First-principles data

With r2SCAN, we obtain for MgGa2GeO6 in R3 a V/N of 9.6 Å3/atom.
With HSE06, we obtain for NiTcO3 in R-3 a V/N of 10.4 Å3/atom.
With PBEsol, we obtain for Zr3V2CrAs3 in I4/mmm a V/N of 16.1 Å3/atom.
With r2SCAN, we obtain for LiMnOs3 in P-1 a V/N of 14.5 Å3/atom.
Calculations on Y3Nb5S13 in C2/m (treated as non-magnetic) with r²SCAN+rVV10 yield a V/N of 19.2 Å3/atom.
With r2SCAN, we obtain for Ti3WN6 in P2/m (no spin) a V/N of 11.8 Å3/atom.
Calculations on Ca2PbTe3 in Immm with r²SCAN+rVV10 yield a V/N of 32.9 Å3/atom.
With r²SCAN+U+rVV10, we obtain for BaFe2O3(OH)2·9H2O in P-1 a V/N of 8.7 Å3/atom.
Calculations on CrVTe4 in P2/m with r²SCAN+rVV10 yield a V/N of 25.5 Å3/atom.
Calculations on Pb3Ru2O8 in C2 with r2SCAN yield a V/N of 14.5 Å3/atom.
Experimentally, NbSe2 (P-6m2) has a volume of 22.24 Å³/atom (diffraction). Calculations on 4Ha-niobium diselenide with r²SCAN+rVV10 yield a V/N of 22.4 Å3/atom.
Calculations on CuSnOF7 in P4mm with r²SCAN+rVV10 yield a V/N of 13.8 Å3/atom.
With r²SCAN+U, we obtain for SrMnWO6 in Pna21 a V/N of 12.0 Å3/atom.
With r²SCAN+rVV10, we obtain for Mg2CoSe3 in Cmc21 a V/N of 24.5 Å3/atom.
With r2SCAN, we obtain for Bi4Co2O9 in P1 a V/N of 15.6 Å3/atom.
With r2SCAN, we obtain for Rh2Si3S3 in R-3 a V/N of 16.9 Å3/atom.